Simulation summary

[r2SCAN+rVV10] orthorhombic germanium monosulfide: onset of strong absorption (10 per μm) = 2.147 eV, reflectance at 589 nm = 39.34 %, refractive index at 589 nm = 4.332, refractive index at 193 nm = 1.583, extinction coefficient at 193 nm = 2.797; vs experiment: refractive index = 3.48 (at 589 nm)
[GW (G0W0@r2SCAN)] Sc3AlO6 [No. 146]: onset of strong absorption (10 per μm) = 7.045 eV, reflectance at 589 nm = 9.856 %, refractive index at 589 nm = 1.915, extinction coefficient at 589 nm = 0.000, refractive index at 193 nm = 2.323, extinction coefficient at 193 nm = 0.000
[DFT-HSE06] PZT 50/50 (Pb2ZrTiO6) [No. 123]: onset of strong absorption (10 per μm) = 4.172 eV, reflectance at 589 nm = 19.15 %, refractive index at 589 nm = 2.556, extinction coefficient at 589 nm = 0.000, refractive index at 193 nm = 2.338, extinction coefficient at 193 nm = 1.744; vs experiment: PbZr0.5Ti0.5O3 (alloy, P4mm): refractive index = 2.54 (film, ellipsometry at 633 nm)
[r2SCAN+D3(BJ)] chromium disulfide (CrS2) [No. 42], fixed VS2 cell: onset of strong absorption (10 per μm) = 0.977 eV, reflectance at 589 nm = 55.67 %, refractive index at 589 nm = 3.410, extinction coefficient at 589 nm = 3.365, refractive index at 193 nm = 1.114, extinction coefficient at 193 nm = 1.608
[DFT-HSE06] NpCl3 [P63/m]: onset of strong absorption (10 per μm) = 3.278 eV, reflectance at 589 nm = 15.70 %, refractive index at 589 nm = 2.313, extinction coefficient at 589 nm = 0.000, refractive index at 193 nm = 2.287, extinction coefficient at 193 nm = 0.327
[B3PW91] ScB3N4 [No. 215], P-43m atomic arrangement: onset of strong absorption (10 per μm) = 5.322 eV, reflectance at 589 nm = 16.21 %, refractive index at 589 nm = 2.348, extinction coefficient at 589 nm = 0.000, refractive index at 193 nm = 3.349, extinction coefficient at 193 nm = 0.513
[r2SCAN+rVV10] PbGeO3 [Pmmn]: onset of strong absorption (10 per μm) = 3.813 eV, reflectance at 589 nm = 16.64 %, refractive index at 589 nm = 2.378, extinction coefficient at 589 nm = 0.000, refractive index at 193 nm = 2.367, extinction coefficient at 193 nm = 1.158; vs experiment: PbGeO3 (phase not stated): refractive index = 2.042 (mean index)
[rev-vdW-DF2] BiAsSb2S3Te3 [No. 6] (remark: doubtful): onset of strong absorption (10 per μm) = 0.956 eV
[DFT-HSE06] SrTa2O6 [P4/mmm], -1% biaxial strain in the (001) plane: onset of strong absorption (10 per μm) = 4.938 eV, reflectance at 589 nm = 12.02 %, refractive index at 589 nm = 2.061, extinction coefficient at 589 nm = 0.000, refractive index at 193 nm = 2.473, extinction coefficient at 193 nm = 0.987
[mBJ] Au2HgSiS3Se [No. 8]: onset of strong absorption (10 per μm) = 2.594 eV, reflectance at 589 nm = 24.53 %, refractive index at 589 nm = 2.960, extinction coefficient at 589 nm = 0.086, refractive index at 193 nm = 1.963, extinction coefficient at 193 nm = 1.444
[DFT-r2SCAN] CuPN2 [I-42d], -2.4% uniaxial strain along [001]: onset of strong absorption (10 per μm) = 3.534 eV, reflectance at 589 nm = 18.93 %, refractive index at 589 nm = 2.540, extinction coefficient at 589 nm = 0.000, refractive index at 193 nm = 2.191, extinction coefficient at 193 nm = 0.980
[r2SCAN+D3(BJ)] HfZr2S3Se3 [No. 146]: onset of strong absorption (10 per μm) = 1.837 eV, reflectance at 589 nm = 44.08 %, refractive index at 589 nm = 4.400, extinction coefficient at 589 nm = 1.521, refractive index at 193 nm = 2.010, extinction coefficient at 193 nm = 2.110